DFT results

Sn3SiO8 in Cmmm, +1% uniaxial strain along [001]; rigid-ion Morse (force field); volume 11.0 Å³ per atom
MgSnN2 (magnesium tin nitride) in R-3m; r2SCAN; computed smallest direct gap 2.707 eV [observed: MgSnN2 (alloy, Fm-3m): band gap 2.3 eV]